How well do first-principles methods describe half-Heusler HfNiSn?

Band gap
- calculated, GW (G₀W₀@LDA): 0.76 eV
- calculated, r²SCAN+D4: 0.51 eV
- calculated, r²SCAN: 0.50 eV
- calculated, PBE+D3: 0.41 eV
- calculated, GW (G₀W₀@PBE): 0.96 eV
- calculated, HSE06, corrected for spin-orbit coupling: 0.40 eV
- calculated, PBE0: 1.08 eV
- calculated, GW (G₀W₀@PBEsol): 0.86 eV
- calculated, HSEsol: 0.49 eV
- calculated, GGA-PBE: 0.37 eV
- calculated, LDA: 0.40 eV
- calculated, PBEsol0: 1.15 eV
- calculated, HSE: 0.47 eV
- calculated, GGA-PBEsol: 0.38 eV
- experiment: 0.22 eV (half-Heusler, approximate, undoped)
- experiment: 0.49 eV (roughly, above 200 K, from the activation of conduction, on a single crystal)

Volume
- calculated, PET-MAD-S 1.6 (machine-learned potential): 18.6 Å³/atom
- calculated, BLYP: 19.84 Å³/atom
- calculated, GGA-PBEsol: 18.31 Å³/atom
- calculated, optB86b-vdW: 18.63 Å³/atom
- calculated, MS2: 18.31 Å³/atom
- calculated, LDA: 17.93 Å³/atom
- calculated, PET-OMat-S (machine-learned potential): 18.94 Å³/atom
- calculated, revPBE+D3: 18.4 Å³/atom
- calculated, PET-OMat (a learned potential that was trained on PBE), at its own relaxed structure and not DFT's: 18.94 Å³/atom
- calculated, r²SCAN: 18.7 Å³/atom
- calculated, GGA-PBE: 19.09 Å³/atom
- calculated, rev-vdW-DF2: 18.71 Å³/atom
- calculated, optB88-vdW: 18.94 Å³/atom
- calculated, MACE-MPA-0 (machine-learned potential): 18.98 Å³/atom
- experiment: 18.77 Å³/atom (diffraction)

Lattice constant a
- calculated, GGA-PBE: 6.115 Å
- calculated, HSE: 6.074 Å
- calculated, OFR2: 6.045 Å
- calculated, RPBE: 6.171 Å
- calculated, revPBE: 6.158 Å
- calculated, rVV10: 6.156 Å
- calculated, LDA: 5.983 Å
- calculated, r²SCAN: 6.07 Å
- calculated, vdW-DF2: 6.262 Å
- calculated, r²SCAN+D4: 6.064 Å
- calculated, BLYP: 6.208 Å
- calculated, PBE0: 6.072 Å
- calculated, GGA-PBEsol: 6.034 Å
- calculated, r²SCAN+rVV10: 6.056 Å
- experiment: 6.076 Å (laboratory powder XRD)
- experiment: 6.084 Å (diffraction)
- experiment: 6.08 Å (half-Heusler, MgAgAs type)